Mg5Pd4Sn (space group P4/mmm), Al substituting for Mg (site 3 of 3), 1 in 20 by DFT (PBEsol) => density of states within about 0.4 eV of the Fermi energy 0.325 states/eV per atom
Pt₇Cu (space group Fm3̄m, #225) by DFT-LDA => density of states within about 0.4 eV of the Fermi energy 1.133 states/eV per atom
NiZn₆ (space group Cmcm, #63) by DFT-LDA => density of states within about 0.4 eV of the Fermi energy 0.270 states/eV per atom
Ir2Co5 (space group R-3m), Rh substituting for Co (site 2 of 3), 20% Rh by MS-PBEl => density of states within about 0.4 eV of the Fermi energy 1.062 states/eV per atom, near-EF spin polarization -32.77 %, net magnetic moment of the simulation cell (spin only) 9.235 Bohr magnetons, maximum local spin moment 2.037 Bohr magnetons
Au12InSi (space group R-3) by HSE06 hybrid DFT => density of states within about 0.4 eV of the Fermi energy 0.218 states/eV per atom
Pt₂SSe₂Te (space group Cm, #8), antimony dopant on a tellurium site (Sb_Te) (site 2 of 2), 16.7% Sb substitution by DFT-LDA => density of states within about 0.4 eV of the Fermi energy 0.246 states/eV per atom
YTaN₂ (space group R3̄m, #166), oxygen dopant on a nitrogen site (O_N), 1 of 14 replaced by HISS => density of states within about 0.4 eV of the Fermi energy 0.251 states/eV per atom
Ga₃Al₃N₅P (space group Cm, #8), carbon dopant on a nitrogen site (C_N) (site 1 of 5), 1 of 15 replaced by DFT (PBEsol) => density of states within about 0.4 eV of the Fermi energy 0.025 states/eV per atom
Ag₆Cu₅Al (space group Amm2, #38), neutral boron interstitial (Bᵢ), 36-site supercell by HISS => density of states within about 0.4 eV of the Fermi energy 0.230 states/eV per atom
D03 trimanganese silicide by r2SCAN-L => density of states within about 0.4 eV of the Fermi energy 0.803 states/eV per atom, near-EF spin polarization -14.55 %, maximum local spin moment 1.599 Bohr magnetons; vs experiment: ordered moment 1.72 μB (single crystal, for Mn, single-crystal neutron diffraction)
Ru₁₀SiGe (space group C2/m, #12) by mBEEF => density of states within about 0.4 eV of the Fermi energy 1.008 states/eV per atom
Ba₁₀Bi₄O₃ (space group I4/mmm, #139) by r2SCAN meta-GGA => density of states within about 0.4 eV of the Fermi energy 0.480 states/eV per atom
Mg₂HfPt₃ (space group P3̄m1, #164) by mBEEF => density of states within about 0.4 eV of the Fermi energy 0.458 states/eV per atom
Ca₂Pd₃AgAs₄ (space group P4̄m2, #115) by DFT-LDA => density of states within about 0.4 eV of the Fermi energy 0.364 states/eV per atom
TiTa₃W₂N₆ (space group P3m1, #156), phosphorus dopant on a nitrogen site (P_N) (site 4 of 6), 16.7% P substitution by r2SCAN+SOC => density of states within about 0.4 eV of the Fermi energy 0.303 states/eV per atom, net magnetic moment of the simulation cell (spin only) 0.682 Bohr magnetons, maximum local spin moment 0.475 Bohr magnetons, highest atom-resolved orbital moment mL in absolute value 0.019 Bohr magnetons
TiNbCAs (space group P-6m2), Si substituting for As (next to 6 Ti), 1 in 8 by r2SCAN meta-GGA => density of states within about 0.4 eV of the Fermi energy 0.364 states/eV per atom